Simulation summary

Mo₂RhTi₂(110) slab (space group I4/mmm), d_slab = 6.6 Å by GGA-PBEsol => work function 4.51 eV
AgPdSn₂, (112̄0) surface slab, approx. thickness 10 Å, Bi instead of the outermost Sn by optB88-vdW => work function 4.49 eV
CaHfZrIr2 (space group I-4m2) by HSE06 => calculated band gap 0.00 eV
TiTaCu (space group P4/nmm), (100) surface, 9.5 Å film by r2SCAN+D3(BJ) => work function 3.61 eV
CsAuSe3 (space group C2/c), (100) surface, 9.1 Å film by HISS => ionization potential 5.51 eV
C₃V₄(101̄1) slab (space group R3̄m), d_slab = 12.5 Å by BEEF-vdW => density of states within about 0.2 eV of the Fermi level 0.580 states/eV per atom
Ta₃VW₄ (space group P4/mmm) by PET-OMAD-S (machine-learned potential) => energy of formation -0.06 eV per atom
chalcopyrite AlCuS₂, platinum incorporated on the copper sublattice (Pt_Cu), 1-in-8 replacement by SCAN+rVV10 => calculated widest gap near the Fermi level 1.652 eV, calculated gap between filled and empty levels 0.000 eV [experimental value: undoped AlCuS2 (chalcopyrite, I-42d): band gap = 3.5 eV (298 K)]
CsI₃Pb (space group Cmcm) by LDA => energy of formation -1.34 eV per atom [experimental value: CsI3Pb (Pnma): formation enthalpy = -538.9 kJ/mol (solution calorimetry in DMSO)]
BiCsI₆InRb (space group R3) by LDA (remark: doubtful) => energy of mixing from Cs2InBiI6 and Rb2InBiI6 in the R3 structure 1.839 meV/atom
GaHSiSr(112̄0) slab (space group P3m1), d_slab = 8.3 Å by GGA-PBEsol => ionization potential 4.06 eV
CrRu₃(112̄0) slab (space group P6̄m2), d_slab = 5.3 Å by HSE06 => calculated band gap 0.00 eV
GeIn₂Te(110) slab (space group I4̄2d), d_slab = 4.5 Å by r²SCAN => surface energy 0.39 J/m²
fluorite-type In₂Pt by N12 => calculated band gap 0.00 eV
IrMg₃Y₃Zn₂ (space group P31m), neutral zinc-on-yttrium antisite (Zn_Y), 27 atoms per supercell by r²SCAN => mean outward shift of the defect site's first shell of neighbours -0.039 Å, largest shift of a host atom 0.090 Å
Pb₂S₃Se₃Sn₄ (space group P3̄m1) by GGA-PBEsol => calculated gap between filled and empty levels 0.000 eV
Cs₃FH₂(001) slab (space group Immm), d_slab = 13.0 Å by HISS+SOC => electron affinity 0.59 eV
MnCoO4 (space group C2/m), sheet, 3 layers by r²SCAN => net moment 0.67 μB per atom
Au₃Pd₄Sn (space group I4/mmm) by PET-OMAD-S (machine-learned potential) => bulk modulus 167 GPa
N₃Y₄Zn (space group P6₃/mmc), neutral zinc vacancy defect (Vac_Zn), 48 atoms per supercell by r²SCAN => mean outward shift of the defect site's first shell of neighbours -0.004 Å, largest shift of a host atom 0.087 Å
Bi₂GaZr₆(101̄0) slab (space group P6̄2m), d_slab = 13.3 Å by GGA-PBEsol => density of states within about 0.2 eV of the Fermi level 0.959 states/eV per atom
Ca₃Pd₂ (space group R3̄), neutral palladium-on-calcium antisite (Pd_Ca) (14-fold site), 30 atoms per supercell by r²SCAN => density of states within about 0.4 eV of the Fermi level 0.408 states/eV per atom
ordered Sr₁.₅Ca₀.₅Zn, (110) surface slab, approx. thickness 8 Å, Ba instead of the outermost Ca by GGA-PBEsol => mean distance to the nearest neighbour 3.212 Å, height between the outermost atoms 5.802 Å, distance from a replaced site to the nearest atom of the rest of the film 3.320 Å
In5Ga2Sn4 (space group C2/m), Ge substituting for Sn (8-fold site), 1 in 12 by WC => density of states within about 0.4 eV of the Fermi level 0.462 states/eV per atom
AgPt₂Sn₄ (space group R3̄m), neutral silver-on-platinum antisite (Ag_Pt), 28 atoms per supercell by EV93 => density of states within about 0.4 eV of the Fermi level 0.359 states/eV per atom
As₂NaPb₂Rb(112̄0) slab (space group P3m1), d_slab = 6.4 Å by GGA-PBEsol => calculated band gap 0.36 eV
Ag₃Al₂Au₈(010) slab (space group Cmmm), d_slab = 7.5 Å by GGA-PBEsol (remark: doubtful: the k-mesh, or the interpolation on it, may be too coarse) => work function 4.22 eV
Ba2SiO2S2 (space group P21/m) by MS-PBEl (remark: doubtful: it includes the strain energy of another functional's geometry) => energy of formation -2.35 eV per atom
CmCl₃(0001) slab (space group P6₃/m), d_slab = 8.2 Å by r²SCAN => calculated band gap 3.32 eV
Ge₂SSn₂Te₃ (space group Pm) by rev-vdW-DF2 => mean electron mass 0.18 electron masses
MoS₃SeW (space group Pmc2₁), atomically thin sheet, N = 3 layers by mTASK (remark: doubtful) => ionization potential 5.76 eV
Ba2Lu2O5 (space group P4/mmm), Zr substituting for Lu, 1 in 8 by HSE06 => calculated widest gap near the Fermi level 2.493 eV, calculated gap between filled and empty levels 0.644 eV, net spin moment of the cell 1 μB, largest spin moment on one atom 0.053 μB